First-principles data

With DFT (r2SCAN), we obtain for HfAu₂ (space group I4/mmm) (spin-restricted) a formation energy per atom of -0.59 eV atom⁻¹. Calculations on Li₆Ba₂MgO₆ (space group R-3) with DFT (r2SCAN) yield a density ρ of 3.84 g/cc, an E_compound − E_competing phases of 97 meV atom⁻¹ and a cohesion energy of 4.38 eV atom⁻¹. Calculations on Sr₂HgGa (space group Fm-3m) with DFT (r2SCAN) yield a formation energy per atom of -0.49 eV atom⁻¹. With r²SCAN+rVV10, we obtain for Mg₂Sn₃Se₅S₃ (space group P2₁3) a computed electronic band gap of 0.94 eV. With r²SCAN+U, we obtain for LiCoP₂O₇ (space group C2) a density ρ of 3.49 g/cc and an E_compound − E_competing phases of 15 meV atom⁻¹. With DFT (r2SCAN), we obtain for Sc2Ir3Al9 (space group Cmcm) (elements: metals) a minimum site-exchange energy of two unlike atoms of 2.18 eV. With r²SCAN+rVV10, we obtain for ordered Ca₂Ge₀.₅Si₀.₅O₄ (space group P2₁/m) a bulk modulus B of 99 GPa. Calculations on the SrPbTe₂ (113) surface (space group P4/mmm) with r²SCAN+rVV10 yield an E_surf of 0.52 J/m². With DFT (r2SCAN), we obtain for Ag3SO4 (space group Fm-3m) a density ρ of 6.33 g/cc and a cohesion energy of 3.77 eV atom⁻¹. With hybrid DFT (HSE06), we obtain for SrCuPdAlS₄ (space group I-4) a formation energy per atom of -1.12 eV atom⁻¹. With DFT-PBEsol, we obtain for PdIn₇V₇O₂₈(SO₄) (space group P1) a formation energy per atom of -1.95 eV atom⁻¹. Calculations on Ni₃BeSi₂ (space group P-3m1) with DFT (r2SCAN) yield a shear modulus G of 70 GPa and a Young's modulus of 189 GPa. Calculations on Cs₃K₂Sr₂Ta₂O₈F₃ (space group P2₁/c) with PBE0 yield an average volume per atom of 23.6 A^3/atom. With DFT (r2SCAN), we obtain for BiTa5N4 (space group P-6m2) a net spin moment of 0.00 μB per atom. With a hydrogen-like model (on r²SCAN's band mass), we obtain for substitutional Sb on the Sn site in ZnSn₃O₇ (space group P-1) (remark: a hydrogen-like estimate) a donor level below the CBM (HSE06) of 0.02 eV and a HSE06 energy separation between the deepest defect level and the nearest band edge of 0.02 eV. With DFT (r2SCAN), we obtain for MgBe₃Te₄ (space group Pmn2₁) a shear modulus G of 30 GPa and a Young's modulus of 75 GPa. With r²SCAN+rVV10, we obtain for SrCd₂As₆O₁₈ (space group R-3m) a bulk modulus B of 145 GPa. With DFT (r2SCAN), we obtain for Cu3As (space group Pm-3m) an average volume per atom of 12.7 A^3/atom. As measured, Cu3As (P-3c1) has a volume of 13.48 Å³/atom (diffraction). With r²SCAN+U, we obtain for Ni₉O₁₄ (space group P-1) a computed min. direct gap of 0.36 eV. With G0W0 with spin-orbit coupling, we obtain for WAs2Te2 (space group P3m1) a computed electronic band gap of 0.97 eV. With DFT (r2SCAN), we obtain for the ordered Cs₅.₅Na₀.₅MgGe₈ (11-1) surface (space group P2₁) (remark: may be polar) an E_surf of 0.22 J/m². With r²SCAN+rVV10, we obtain for BiAs₃O₆ (space group P2₁2₁2) a density ρ of 5.58 g/cc, an E_compound − E_competing phases of 80 meV atom⁻¹ and a cohesion energy of 4.15 eV atom⁻¹. Calculations on BeSiN₂ (beryllium silicon nitride) (space group P2₁2₁2₁) with DFT (r2SCAN) yield an interband spacing to the next-higher band at the electron band edge of 0.56 eV, a minimum splitting between the top two valence bands near the VBM of 0.06 eV, a m_h* along the lightest direction of 1.86 m₀, a m_h* along the heaviest direction of 2.64 m₀, an absolute VBM offset between spin channels of 0.00 eV and an energy separation between the highest and second-highest valence bands at the VBM k-point of 0.43 eV. Calculations on ordered Sr₀.₅Ca₀.₅O (space group P4/mmm) with DFT (r2SCAN) yield an average volume per atom of 15.6 A^3/atom.